DFT results

r2SCAN run on La₄Y₄SnGe₃O₂ (Amm2) finished: mean bond length at the Ge site for 9-fold coordination = 3.231 Å
r2SCAN run on Y₂V₂O₇ (C2/m), O-site S (site 3 of 3), sublattice concentration 1/21 finished: length of lattice vector a = 6.812 Å, lattice parameter b = 9.479 Å, lattice parameter c = 5.135 Å, d_avg (doped site to nearest atom) = 2.216 Å, relative change in mean atomic volume = 2.629 %
PBEsol run on Zr₂PtPd (Pmn2₁) finished: formation energy per atom = -0.89 eV per atom
TASK run on Cs₃Na₃As₂ (R-3m) finished: calculated largest energy gap near the Fermi level = 1.562 eV, calculated highest occupied to lowest unoccupied eigenvalue gap = 1.562 eV
r2SCAN run on Sc₂Ag₂SnS₆ (C2/m), (010) surface, film thickness 5.6 Å finished: surface energy = 0.92 J/m²
PBEsol+SOC run on B2 CoAl (Pm-3m), Au substituting for Al, 1 in 16 finished: mean density of states in a window of roughly ±0.4 eV centred on EF = 0.503 states/eV per atom
HSEsol run on TiMo₆ (Fmmm), (100) surface, film thickness 7.8 Å finished: calculated bandgap energy = 0.00 eV
PBEsol run on Ir₂NiGa (Fm-3m) finished: mean density of states in a window of roughly ±0.4 eV centred on EF = 1.004 states/eV per atom, near-EF spin polarization = -18.36 %, maximum local spin moment = 0.740 μ_B
TM run on YbCoNiSi2 (F222) (remark: 4f moments left out) finished: near-EF spin polarization = 14.12 %, maximum local spin moment = 0.372 μ_B
LAK run on Sn₂PtSe₅S (Cm) (remark: doubtful: it includes the strain energy of another functional's geometry) finished: formation energy per atom = -0.37 eV per atom
PBEsol run on Mg₃Y₂Sc (P4/mmm) (remark: without LO-TO splitting) finished: highest phonon wavenumber at q = 0 (without LO–TO splitting) = 245 1/cm
HISS run on BiVO4 (Pbcn), (010) surface, 11.9 Å film finished: calculated minimum direct band gap = 4.547 eV
PBEsol run on MoNiP (Pnma) finished: Debye temperature derived from elastic moduli = 460.7 K
LDA run on Rb₂ZrCl₄Br₂ (I4/m), Zr-site In, sublattice concentration 1/4 finished: calculated largest energy gap near the Fermi level = 2.949 eV, calculated highest occupied to lowest unoccupied eigenvalue gap = 0.000 eV; vs lab value: undoped Rb2ZrCl4Br2 (alloy, Fm-3m): optical gap 3.78 eV (optical band gap)
r2SCAN run on HfW₂RuO₈ (Cmm2), (010) surface, film thickness 10.3 Å finished: surface energy = 1.11 J/m²
LDA run on Ba₂MnZn₂As₂O₂ (I4/mmm), neutral Zn monovacancy, 36-atom supercell finished: mean density of states in a window of roughly ±0.4 eV centred on EF = 0.154 states/eV per atom, near-EF spin polarization = 40.29 %, net spin magnetic moment per cell = 18.29 μ_B, maximum local spin moment = 3.999 μ_B
r2SCAN run on Ba₂HfTe₄ (P2₁/m) finished: length of lattice vector a = 7.902 Å, lattice parameter b = 7.836 Å, lattice parameter c = 9.737 Å
HSE06 run on LaPtAuAl₂ (P4/nmm), (100) surface, film thickness 4.4 Å finished: calculated bandgap energy = 0.00 eV
HSE06 run on Ge₄Si₁₁C (Cm), neutral Si monovacancy (site 7 of 11), 32-atom supercell finished: mean density of states in a window of roughly ±0.4 eV centred on EF = 0.110 states/eV per atom
r2SCAN run on YLuS₃ (Cmcm) finished: atomic volume = 22.0 Å3/atom
PET-OMat-S+D3(BJ) (machine-learned potential) run on Zr2Sn2PtS10 (P-3m1), Sc substituting for Zr, 1 in 6 finished: substitution energy E_sub = 0.27 eV
revPBE0 run on La3NbO7 (C2221) finished: calculated largest energy gap near the Fermi level = 5.273 eV, calculated highest occupied to lowest unoccupied eigenvalue gap = 5.273 eV; vs lab value: La3NbO7 (phase not stated): band gap 3.9 eV (powder)
PBEsol+DMFT run on MgCoO3 (R-3), (0001) surface, 13.5 Å film finished: largest screened d-shell local moment in the paramagnetic phase = 1.010 μ_B, maximum equal-time d-shell moment = 1.559 μ_B
r2SCAN run on Zr3TiMoC4 (Cm) finished: mean bond length at the Ti site for 5-fold coordination = 2.246 Å, mean bond length at the Zr site for 5-fold coordination = 2.303 Å
AM05 run on Al₂S₂Se (I4₁md) finished: calculated largest energy gap near the Fermi level = 2.858 eV, calculated highest occupied to lowest unoccupied eigenvalue gap = 2.858 eV
LDA run on In₃Al₂NP₄ (Cm), (010) surface, film thickness 3.9 Å finished: ionization potential = 5.92 eV
r2SCAN run on Heusler NbCo2Al (Fm-3m), Si substituting for Al, 1 in 8 finished: mean density of states in a window of roughly ±0.4 eV centred on EF = 0.199 states/eV per atom, near-EF spin polarization = 94.17 %, net spin magnetic moment per cell = 17 μ_B, maximum local spin moment = 1.238 μ_B
r2SCAN run on Sc₃Ni₈In (P3m1), neutral Sc monovacancy (next to 12 Ni and 4 Sc), 36-atom supercell finished: mean density of states in a window of roughly ±0.4 eV centred on EF = 0.896 states/eV per atom
HSE06 run on BaCu2O2 (I41/amd) finished: calculated largest energy gap near the Fermi level = 2.603 eV, calculated highest occupied to lowest unoccupied eigenvalue gap = 2.603 eV
r2SCAN run on BaThP₂O₈ (C2/c), neutral O monovacancy (site 1 of 4), 48-atom supercell finished: average nearest-neighbor outward relaxation at the defect site = -0.209 Å, maximum atomic displacement in the host lattice = 0.210 Å
PBEsol run on Ti₃C (Immm), (100) surface, film thickness 9.1 Å finished: mean density of states in a window of roughly ±0.2 eV centred on EF = 0.904 states/eV per atom
PBEsol run on Mg₃Rh₃Bi (R-3m), Bi-site As, sublattice concentration 1/4 finished: substitution energy E_sub = -0.71 eV